Simulation summary

- AuSbF6 (R-3): HSE06 theoretical lowest direct bandgap 2.676 eV, Hill-averaged shear modulus GH 1.00 GPa, VRH Young's modulus 2.76 GPa, elastic tensor component C11 4.53 GPa, elastic tensor component C12 2.50 GPa, elastic tensor component C13 4.83 GPa
- CsVOBrCl3 (P1), (100) in-plane biaxial strain of +1%: GGA-PBEsol theoretical lowest direct bandgap 0.931 eV
- BaS3 (Aea2): LDA theoretical lowest direct bandgap 0.824 eV [experiment: BaS3 (P-421m): optical gap 2.6 eV (give or take 0.1, at room temperature, from a Tauc plot of transmittance, on a polycrystalline film)]
- γ-Ge3N4 (Fd-3m), +1.5% uniaxial strain along [111]: PBEsol+D3(BJ) theoretical lowest direct bandgap 2.099 eV
- SrCa3O4 (Pm-3m), (001) biaxial strain, ε∥ = +3%, ε⊥ = 0: r²SCAN+D3(BJ)-ATM theoretical lowest direct bandgap 3.774 eV
- Mg2NF (I41/amd), (110) in-plane biaxial strain of -2%: HSE06@PBE theoretical lowest direct bandgap 3.703 eV
- InAlP2 (Pmm2): optB88-vdW theoretical lowest direct bandgap 1.532 eV [experiment: Al0.5In0.5P (alloy, F-43m): smallest direct gap 2.69 eV (film, 5 K)]
- Ga4PAs2Sb (R3m): M08-HX theoretical lowest direct bandgap 2.941 eV
- NaGaSe2 (I-42d): B3LYP (remark: doubtful: it relaxed to a cell whose proportions differ from the given one's by over 8%) theoretical lowest direct bandgap 2.959 eV
- ZnO (F-43m), +3% uniaxial strain along [001]: HSE12s theoretical lowest direct bandgap 2.766 eV [experiment: unstrained ZnO (zinc blende, F-43m): band gap 3.27 eV]
- NaAuS3 (C2/c): HSEsol theoretical lowest direct bandgap 2.714 eV, hole effective mass (harmonic mean over directions) 1.097 mₑ
- In3P2As (C2/m): HSE12 theoretical lowest direct bandgap 1.456 eV
- Al2PSb (P3m1), +3% biaxial strain in the (0001) plane: r²SCAN theoretical lowest direct bandgap 0.494 eV
- Li5CuO2Te (P4/mmm): HSE06 theoretical lowest direct bandgap 2.283 eV
- BaSiP2O8 (C2/m), at 1.5 GPa: DD-r²SCANH theoretical lowest direct bandgap 9.723 eV
- K2PBr5 (C2): optB88-vdW theoretical lowest direct bandgap 2.112 eV
- FrAgCu2Se2 (C2/m), -2% biaxial strain in the (010) plane: HSE06 theoretical lowest direct bandgap 2.717 eV
- Na2CaO2 (P-3m1): HSE06 theoretical lowest direct bandgap 4.314 eV
- Pb3CdSTe3 (Amm2), on the lattice of Pb3ZnSTe3: PBEsol0 theoretical lowest direct bandgap 1.493 eV
- CuCN (P6mm), on the lattice of AuCN: optB88-vdW theoretical lowest direct bandgap 1.729 eV
- Li4AgCl5 (R3m), ε_[1-100] = +1%, uniaxial: GW (G₀W₀@PBEsol) theoretical lowest direct bandgap 4.916 eV
- chalcopyrite CuGaSe2, uniaxial strain ∥ [100]: +1.6%, transverse dimensions constant: HSE06 theoretical lowest direct bandgap 1.295 eV, strain energy 1.565 meV per atom, uniaxial tensile stress (negative in compression) 1.408 GPa [experiment: unstrained CuGaSe2 (chalcopyrite, I-42d): band gap 1.63 eV (298 K, one of two listed values)]
- CaZn2P2 (P-3m1), (0001) in-plane biaxial strain of -3%: HSE06@PBE theoretical lowest direct bandgap 2.331 eV
- BaCaMgTe3 (Cmcm), (100) in-plane biaxial strain of +1.5%: HSE06 theoretical lowest direct bandgap 2.432 eV
- CaMg3Ta2N6 (P1), same cell size and shape as CaMg3As2N6: HISS+SOC theoretical lowest direct bandgap 4.804 eV
- RaS2 (C2/c), (001) in-plane biaxial strain of +1.6%: HSE06 theoretical lowest direct bandgap 2.937 eV, strain energy 2.391 meV per atom, mean in-plane stress σ∥ (positive = tensile) 0.739 GPa
- Sc4In2AlN7 (R3m): LDA theoretical lowest direct bandgap 1.589 eV
- InGaAl2P4 (Pmm2): rev-vdW-DF2 theoretical lowest direct bandgap 1.630 eV
- BaSrPb4Te6 (C2/m), uniaxial strain ∥ [010]: -3.6%, transverse dimensions constant: r²SCAN+SOC theoretical lowest direct bandgap 0.811 eV
- La4S2TeSeH4 (C2/m), (001) biaxial strain, ε∥ = +2.4%, ε⊥ = 0: HSE06 theoretical lowest direct bandgap 2.911 eV
- KNaMg2Si4O10F2 (C2/m), ε_[100] = -3%, uniaxial: HSEsol theoretical lowest direct bandgap 7.182 eV
- Na2ThPbSeS3 (Pm): r²SCAN theoretical lowest direct bandgap 2.276 eV